DFT results

Compound & Symmetry & System & Theory & Volume [Å³/atom] & measured \\
\hline
orthorhombic SSeTeZn₃ & No. 44 & - & Stillinger-Weber (force field) & 23.8 & - \\
tetragonal AgK₅O₂Se & No. 123 & -1% uniaxial strain along [001] & PET-OMat-S+D3(BJ) (machine-learned potential) & 28.1 & - \\
triclinic CdGa₂S₂Se₂ & No. 1 & - & r²SCAN+rVV10 & 23.9 & - \\
cubic lutetium dodecaboride (LuB₁₂) & No. 225 & - & DFT-HSE06 & 7.9 & - \\
VAg2 & C2/m & - & PET-OMat-S (machine-learned potential) & 16.9 & - \\
trigonal B₅InP₃Sb₃ & No. 156 & - & DFT-PBEsol & 16.6 & - \\
monoclinic Al₂GaP₃ & No. 9 & -1% uniaxial strain along [100] & DFT (LDA) & 20.0 & - \\
cubic Ca₃CoO₆ & No. 225 & - & SCAN & 12.3 & - \\
rhombohedral Ge₅Si₂ & No. 160 & at 4.5 GPa & GFN1-xTB (tight binding) & 22.4 & - \\
tetragonal BeCa₃N₂O & No. 123 & - & DFT-r2SCAN & 14.2 & - \\
PbSbNO2 & P4/mmm & - & DFT-PBEsol & 13.3 & - \\
rhombohedral Al₅W & No. 155 & -1% biaxial strain in the (10-10) plane & r²SCAN+SOC & 14.9 & - \\
trigonal Al₃Co₂Cu & No. 156 & - & SevenNet-0 (machine-learned potential) & 13.5 & - \\
cubic Hg₃Sb₄Sc₂ & No. 215 & - & DFT-PBEsol & 31.1 & - \\
rhombohedral In₇NP₆ & No. 160 & - & DFT-r2SCAN & 24.2 & - \\
tetragonal Al₂FeNi & No. 123 & - & DFT-r2SCAN & 11.6 & - \\
rhombohedral Al₅P₄Sb & No. 160 & +1.5% uniaxial strain along [0001] & GFN1-xTB (tight binding) & 22.2 & - \\
Cr2CoGe & P4/mmm & - & DFT-r2SCAN & 11.5 & - \\
D022 Pt₃V & - & -3% uniaxial strain along [001] & DFT-PBEsol & 14.3 & unstrained Pt3V (I4/mmm): volume = 14.58 Å³/atom (diffraction) \\
rhombohedral AgI₃ & No. 166 & - & DFT-r2SCAN & 39.7 & - \\
tetragonal AgFSrTe & No. 129 & - & SOGGA & 21.6 & - \\
trigonal C₄MoSi₂Zr & No. 156 & P3m1 order with 10% unlike pairs & DFT-r2SCAN & 12.4 & - \\
tetragonal Ge₂HfTaV₂ & No. 99 & - & MS-B86bl & 15.7 & - \\
tetragonal AlFe₄Si₃ & No. 123 & -0.8% biaxial strain in the (100) plane & MACE-MPA-0 (machine-learned potential) & 10.4 & - \\